Calculated properties

Q: What does PBEsol give for Rb₂TaCl₆ in No. 225?
A: The theoretical E_g is 0.00 eV.

Q: What does HSE06@PBE give for Ba₂HfZrO₆ in No. 123?
A: The theoretical E_g is 5.17 eV.

Task: estimate the LDA result for wurtzite Si₀.₅Ge₀.₅.
Answer: ΔE relative to I4̄m2 -266.4 meV/atom

Task: estimate the PBEsol result for HfZr₂NbO₈ in No. 115 (-3% biaxial strain in the (110) plane).
Answer: perpendicular strain ε_⊥ along the (110) normal 1.475 %

Q: What does PBEsol give for MnNb₂O₆ (manganese niobate) in No. 136 (-1.6% uniaxial strain along [110])?
A: The ⟨ε_⊥⟩ is 0.251 %.

Q: What does PBEsol give for Sr₂MnO₃Cl in No. 129 (spins alternating (100) planes)?
A: The crystal density is 4.851 g/cm3 and the average nearest-neighbor distance is 2.247 Å.

Task: estimate the PBE+D3(BJ) result for MoTe₂ (molybdenum ditelluride) in No. 11.
Answer: mean atomic volume 24.2 Å^3/atom
In experiments on MoTe2 (P63/mmc), the volume is 24.96 Å³/atom (diffraction).

Task: estimate the WC result for NbWIr₆ in No. 187.
Answer: electronic density of states near the Fermi level (within about 0.2 eV) 0.446 states/eV per atom

Task: estimate the PBEsol result for ordered SnS₁.₂₅Se₀.₇₅ in No. 8.
Answer: mean atomic volume 24.3 Å^3/atom

Q: What does LDA give for ReVS₄ in No. 187?
A: The mean atomic volume is 15.7 Å^3/atom.

Q: What does HSE06@PBE give for wurtzite gallium nitride in No. 186 (+3% biaxial strain in the (0001) plane)?
A: The theoretical minimum direct band gap is 2.768 eV.
In the lab, unstrained GaN (wurtzite, P63mc) shows a band gap of 3.4 eV (at Γ).

Q: What does PBEsol give for Nb₂ZrO₆ in No. 71 (-0.75% biaxial strain in the (001) plane)?
A: The electronic density of states near the Fermi level (within about 0.2 eV) is 0.989 states/eV per atom.